DFT results

With DFT (r2SCAN), we obtain for Sn<sub>2</sub>Si<sub>3</sub>C<sub>4</sub>Ge (space group R3m) a density of states within about 0.2 eV of the Fermi level of 0.087 states/eV per atom.

Calculations on zinc-blende GaN (space group F-43m) with DFT (PBE) yield a shear modulus (Hill average) of 103.3 GPa, a Young's modulus (Hill average) of 257.8 GPa, an elastic constant C11 of 252.5 GPa, an elastic constant C12 of 129.8 GPa and an elastic constant C44 of 146.3 GPa. Experimentally, GaN (F-43m) has a C11 of 285 GPa (4.7 K, picosecond acoustics). Experimentally, GaN (F-43m) has a Young's modulus of 293 GPa (film, Berkovich nanoindentation), a C12 of 149 GPa (film, 515 nm, 295 K, surface Brillouin scattering) and a C44 of 157.7 GPa (film, 515 nm, 295 K, surface Brillouin scattering). Experimentally, GaN (P63mc) has a shear modulus of 120 GPa (isotropic average).

With DFT (PBE), we obtain for TaWAs<sub>4</sub> (space group Cmmm) a volume of 16.6 Å³ per atom.

With HSE06@PBE, we obtain for Sr<sub>2</sub>HfSnO<sub>6</sub> (space group P4/mmm) (at p = 3 GPa) a calculated smallest direct gap of 4.663 eV.

With PBE+U, we obtain for EuHg<sub>2</sub>Cd<sub>2</sub> (space group P4<sub>2</sub>/mnm) a volume of 27.3 Å³ per atom.

Calculations on HfZrO<sub>4</sub> (space group I4<sub>1</sub>/a) (under uniaxial strain of +1% in the [001] direction) with DFT (r2SCAN) yield a lattice constant a of 5.061 Å, a lattice constant c of 10.51 Å, a density of 8.236 g/cm³, a mean distance to the nearest neighbour of 2.048 Å, a shortest distance from O to its first shell of neighbours of 2.042 Å and a longest distance from O to its first shell of neighbours of 2.079 Å.

With DFT (r2SCAN), we obtain for NaHSO<sub>4</sub> (space group P2<sub>1</sub>/c) (remark: doubtful) a hole mass (harmonic mean over directions) of 8.252 m_e.

With PBE+D3, we obtain for In<sub>4</sub>SbAs<sub>3</sub> (space group P-43m) a formation energy of -0.21 eV per atom.

Calculations on CrNbC<sub>2</sub> (space group R-3m) with DFT (LDA) yield a calculated band gap of 0.00 eV.

Calculations on bromargyrite (AgBr) (under biaxial strain of -0.5% in the (111) plane) with DFT (r2SCAN) yield an energy relative to the unstrained cell of 0.159 meV/atom and a mean in-plane stress, positive in tension of -0.194 GPa.

Calculations on L12 Ni<sub>3</sub>Fe (under uniaxial strain of -0.5% in the [001] direction) with EAM (force field) yield a volume of 10.4 Å³ per atom. In experiments on unstrained Ni3Fe (Pm-3m), the volume is 11.14 Å³/atom (diffraction).

Calculations on HgZn<sub>2</sub>SeTe<sub>2</sub> (space group P3m1) (under biaxial strain of -1.2% in the (0001) plane) with PBE+D3 yield a volume of 28.0 Å³ per atom.

With AM05, we obtain for Na<sub>2</sub>LiFeF<sub>6</sub> (space group P-3m1) a net magnetic moment of 0.50 μB per atom.

With PET-MAD-S 1.6 (machine-learned potential), we obtain for ScInAl<sub>2</sub>O<sub>6</sub> (space group P-3m1) (at p = 9 GPa) a volume of 10.2 Å³ per atom.

With DFT (PBEsol), we obtain for MnS (space group R-3m) a volume of 15.9 Å³ per atom. In the lab, MnS (F-43m) shows a volume of 21.95 Å³/atom (diffraction).

With DFT (PBEsol), we obtain for NaLaZr<sub>2</sub>O<sub>6</sub> (space group Imm2) (under uniaxial strain of +1% in the [010] direction) (remark: without LO-TO splitting) a highest zone-center phonon frequency of 779 cm⁻¹.

Calculations on TaW<sub>3</sub>Si<sub>3</sub>Ge (space group Pmm2) with PET-MAD-S 1.6 (machine-learned potential) yield a formation energy of 0.11 eV per atom.

Calculations on RuAg (space group Cmmm) with DFT (PBEsol) yield a volume of 15.1 Å³ per atom.

Calculations on WCrO6 (space group P4/mmm) (-3% biaxial strain in the (001) plane) with DFT (PBE) (remark: doubtful) yield a largest spin moment on one atom of 0.116 μB.

Calculations on NbTaSi2 (space group Pmm2) (-2% uniaxial strain along [001]) with DFT (PBE) yield a volume of 15.9 Å³ per atom.

With DFT (LDA), we obtain for NaLiTe<sub>2</sub> (space group P6<sub>3</sub>/mmc) a formation energy of -0.69 eV per atom.

With r2SCAN+rVV10, we obtain for AlBAsSb (space group R3m) a volume of 19.1 Å³ per atom.

With DFT (PBEsol), we obtain for GeVCSn (space group Pmm2) a formation energy of 0.58 eV per atom.

With optB88-vdW, we obtain for GeSiO4 (space group C2) (-1.2% uniaxial strain along [100]) a mean electron effective mass of 1.50 electron masses.